KNa2Au3SbP in R3m, no. 160 by r2SCAN+rVV10 → volume per atom 24 Å³/atom
YCoNiB2 in I-4m2, no. 119 by TM → volume per atom 11 Å³/atom
ZrAgGa2 in P4/mmm, no. 123 by PET-OMAD-S (machine-learned potential) → volume per atom 17 Å³/atom
Zn2SnSiAs3P in P1, no. 1 by BEEF-vdW → volume per atom 24 Å³/atom
BaMgAg in P-6m2, no. 187 by r2SCAN meta-GGA → volume per atom 33 Å³/atom
MoIr2Zn in P4/mmm, no. 123 by PET-OMat-S (machine-learned potential) → volume per atom 15 Å³/atom
Ca3SeC3 in P-6m2, -0.75% uniaxial strain along [0001] by rev-vdW-DF2 → volume per atom 19 Å³/atom
YCo3B2 in P6/mmm, no. 191, at 10 GPa by r2SCAN meta-GGA → volume per atom 10 Å³/atom [measured: YCo3B2 (P6/mmm) at ambient pressure: volume = 11.01 Å³/atom (diffraction)]